Compound  Space group  Case  Functional  Result  observed
InSbSe3  R3m  -  HSE06@PBE  calculated smallest direct gap 0.811 eV  InSbSe3 (Pnma): band gap = 0.92 eV (optical measurement)
silicon dioxide  -  thin (001)-oriented layer, ca. 9 Å thick, outermost oxygen exchanged for sulfur  rev-vdW-DF2  electron affinity 4.5 eV  -
CsRbO2  Imm2, No. 44  (100) facet, film 6.3 angstroms in thickness  PBE  electron affinity 1.3 eV  -
vanadium trichloride  R-3, No. 148  freestanding sheet, 2 monolayers  PBE+D3(BJ)  density of states within about 0.2 eV of the Fermi level 0.958 states/eV per atom; spin polarisation near the Fermi level 100 %; largest spin moment on one atom 1.793 μB  -